formula	space group	case	method	remark	result	measured
Y2SnSe4 (yttrium tin selenide)	C2/m, monoclinic	-	PBEsol	-	transverse elastic wave velocity in the polycrystal 2.029 km s⁻¹; θD from elastic constants 220.2 K	-
MgPd4Zn2Ga	P4/mmm	-	LDA	-	near-Fermi-level density of states (DOS, window half-width ≈ 0.2 eV) 0.297 states/eV per atom	-
AlGa2N2P	Imm2, orthorhombic	-	r2SCAN	-	hole effective mass mh* harmonically averaged over directions 0.444 m_0	-
YAg5As	P4/mmm	-	vdW-DF3-opt2	-	near-Fermi-level density of states (DOS, window half-width ≈ 0.2 eV) 0.460 states/eV per atom	-
KAlS2 (potassium aluminum sulfide)	R-3m, rhombohedral	-	HSE06	-	calculated E_gap 3.74 eV	-
intermetallic Sr2PtNi3	R-3m, rhombohedral	using the Sr2PtPd3 cell parameters	MACE-MPA-0 (machine-learned potential)	-	lowest zone-center optical phonon frequency (negative if imaginary) 17.19 cm⁻¹	-
Ca6O2Se3	C2/m, monoclinic	+1% isotropic strain within the (001) plane	LDA	-	strain energy 1.616 meV per atom; average in-plane stress (tensile positive) 1.180 GPa	-
MoZrSnSe6 (molybdenum zirconium tin selenide)	R3, rhombohedral	-	rVV10	-	elastic constant C44 10.64 GPa; Poisson's ratio from the Hill-averaged bulk and shear moduli 0.279	-
Cd2N2Se3S3	P1	-	rVV10	-	near-Fermi-level density of states (DOS, window half-width ≈ 0.4 eV) 0.204 states/eV per atom; Hill-averaged shear modulus GH 14.29 GPa; Hill Young's modulus EH 38.36 GPa; highest phonon frequency at q = 0 for the cell used in the calculation 730.9 cm⁻¹; energy of mixing ΔE_mix (reference states: CdNSe3 and CdNS3, both in space group R-3) -4.763 meV per atom; Poisson's ratio from the Hill-averaged bulk and shear moduli 0.342	-
As2GeRb2	Ibam, orthorhombic	-	rev-vdW-DF2	doubtful: it includes the strain energy of another functional's geometry	E_f -0.40 eV atom⁻¹	-
MgSnN2	I-42d	-	LDA	-	hole effective mass mh* harmonically averaged over directions 0.356 m_0	-
HgZnTe2	I-42d	at 1.5 GPa	HISS	-	calculated E_gap 1.48 eV	-
BiSb (bismuth antimonide)	R3m, rhombohedral	-	PBEsol	-	volumetric mass density 8.483 g/cm3; avg. NN distance rNN 3.002 angstrom; average distance d_avg from Bi to the 6 nearest atoms 3.200 angstrom; average distance d_avg from Sb to the 6 nearest atoms 3.200 angstrom	BiSb (R-3m): density 8.392 g/cm³ (284.15 K, specific gravity of Bi-Sb alloy)
NSi	Pnnm, orthorhombic	-	RS-DDH	-	calculated E_gap 3.09 eV	-
ordered Ge0.25Si0.75	Pmma, orthorhombic	ε_[100] = +2%, uniaxial	LDA	-	strain energy 3.818 meV per atom; uniaxial stress σ (positive in tension) 2.993 GPa	-
Hg4S3Se3Zn2	P3m1, trigonal	-0.75% isotropic strain within the (0001) plane	revPBE0	-	calculated lowest direct bandgap 1.096 eV	-
BiK4Na2P	P-6m2, hexagonal	-	HISS	-	V/N 35.0 Å³/atom	-
LiO8 (lithium oxide)	F222, orthorhombic	-	LDA	-	near-Fermi-level density of states (DOS, window half-width ≈ 0.2 eV) 0.238 states/eV per atom	-
In3AlSb3As	Cm	-	PBEsol+D3	-	calculated E_gap 0.00 eV	-
FeAs2	Pnnm	-	PBEsol	without LO-TO splitting	highest optical phonon frequency at Γ 342 cm⁻¹	-
Rb2InScS4 (rubidium indium scandium sulfide)	P-3m1, trigonal	-	r2SCAN0	-	calculated lowest direct bandgap 4.186 eV	-
CaLi2Rb2Se4Zn	C222, orthorhombic	-	r2SCAN+D3(BJ)-ATM	-	lowest zone-center optical phonon frequency (negative if imaginary) 49.82 cm⁻¹; ε∞ (isotropic average) 4.072; static refractive index n(0) averaged over directions 2.018	-
CuLi2PS4	I-4, tetragonal	-	DD-RSH-CAM	-	calculated E_gap 4.19 eV	-
ordered CdSe0.6Te0.4	Imm2, orthorhombic	using the Hg5Se3Te2 cell parameters	M08-SO	-	calculated lowest direct bandgap 2.475 eV	CdSe0.6Te0.4 (hexagonal, P63mc): band gap 1.55 eV (film, optical absorption)